DFT results

- Sr2Pd2As (space group C2/m): r2SCAN+rVV10 atomic volume 25.4 Å³ per atom
- NbP4O12 (space group C2/c): r2SCAN atomic volume 13.2 Å³ per atom
- orthorhombic TaMnAgS4 (space group Imma): r2SCAN atomic volume 20.5 Å³ per atom
- orthorhombic RhP (space group Pnma): r2SCAN atomic volume 13.9 Å³ per atom
- monoclinic Nb3NaTe4O16 (space group P21/m): r2SCAN atomic volume 14.2 Å³ per atom [experimental value: volume 14.08 Å³/atom (diffraction)]
- monoclinic PdCoBr4 (space group C2/c): r2SCAN+U+rVV10 atomic volume 26.0 Å³ per atom
- orthorhombic ordered Hf0.5Ti0.5TaB2 (space group Pmm2): r2SCAN atomic volume 11.5 Å³ per atom
- Sr4AsSe2Cl (space group I4/mmm): r2SCAN+rVV10 atomic volume 30.3 Å³ per atom
- cubic ZnAuLaCa (space group F-43m): r2SCAN atomic volume 25.2 Å³ per atom
- orthorhombic Co2MgY2 (space group Cmmm): r2SCAN atomic volume 21.7 Å³ per atom
- Na2SrSnS4 (space group R3c): r2SCAN atomic volume 24.6 Å³ per atom [experimental value: volume 24.32 Å³/atom (296 K, diffraction)]
- NaSr3OsO6 (space group R-3c): r2SCAN atomic volume 14.1 Å³ per atom
- Rb2KCl3 (space group Immm): r2SCAN+rVV10 atomic volume 33.5 Å³ per atom
- tetragonal Hf5Si4 (space group P41212): r2SCAN atomic volume 17.7 Å³ per atom
- Sc3GaO6 (space group Cmc21): r2SCAN atomic volume 11.0 Å³ per atom
- rhombohedral K2HgS2O8 (space group R-3m): r2SCAN atomic volume 13.2 Å³ per atom
- triclinic C20H36I2N4NiO2 (space group P-1): r2SCAN+rVV10 atomic volume 9.3 Å³ per atom
- hexagonal UHBr2 (space group P63/mmc): r2SCAN+rVV10 atomic volume 23.9 Å³ per atom
- Zr2Ni3AuAl2 (space group P3m1): r2SCAN atomic volume 15.4 Å³ per atom
- Ag7Au2Al2 (space group C2/m): r2SCAN atomic volume 17.2 Å³ per atom
- monoclinic BiY6P2Se3 (space group C2/m): r2SCAN+rVV10 atomic volume 24.6 Å³ per atom
- monoclinic PtCeSr2O6 (space group C2/m): r2SCAN atomic volume 14.2 Å³ per atom
- monoclinic Ga8Ag2Pt (space group C2/m): r2SCAN atomic volume 17.9 Å³ per atom
- tetragonal In6ZrSc (space group P4/mmm): r2SCAN atomic volume 22.5 Å³ per atom
- KCdBO3 (space group P63/mmc): r2SCAN atomic volume 13.0 Å³ per atom
- tetragonal Al2Ga2Ce (space group I4/mmm): r2SCAN atomic volume 19.8 Å³ per atom
- monoclinic NbFeSe3 (space group P21/m): r2SCAN+rVV10 atomic volume 22.0 Å³ per atom
- CoNi3Ir2 (space group Fddd): r2SCAN atomic volume 12.0 Å³ per atom
- rhombohedral HfNp3K3S8 (space group R-3m): r2SCAN+rVV10 atomic volume 27.6 Å³ per atom
- Cs6Fe3Br14 (space group P1): r2SCAN+U+rVV10 atomic volume 38.9 Å³ per atom
- monoclinic C7H15F6N2O2P (space group P21): r2SCAN+rVV10 atomic volume 8.3 Å³ per atom
- Ti3VGa2C2 (space group P3m1): r2SCAN atomic volume 13.1 Å³ per atom